Simulation summary

compound & symmetry & system & functional & volume [Å³/atom] & measured \\
\hline
CaLi$_{2}$Si & F$\bar{4}$3m & - & GGA-PBEsol & 19.3 & - \\
w-BN & - & -1.2% axial strain in the [1$\bar{1}$00] direction & GGA-PBEsol & 5.8 & unstrained BN (F-43m): volume = 5.91 Å³/atom (diffraction) \\
CuPtMg$_{4}$ & I422 & - & GGA-PBEsol & 18.0 & - \\
wurtzite CdSe & P63mc & - & WC & 28.4 & volume = 28.05 Å³/atom (diffraction) \\
Ga$_{4}$AlN$_{4}$P & Cm & - & HSE & 12.6 & - \\
BeLiVO4 & I-4 & +2.25% biaxial strain in the (100) plane & SevenNet-0 (machine-learned potential) & 12.0 & - \\
ZnTe & P6$_{3}$mc & external pressure of 4 GPa & Stillinger-Weber (force field) & 26.6 & ZnTe (F-43m) at ambient pressure: volume = 28.22 Å³/atom (diffraction) \\
Cu$_{2}$PdLa & R3m & - & r²SCAN+rVV10 & 19.0 & - \\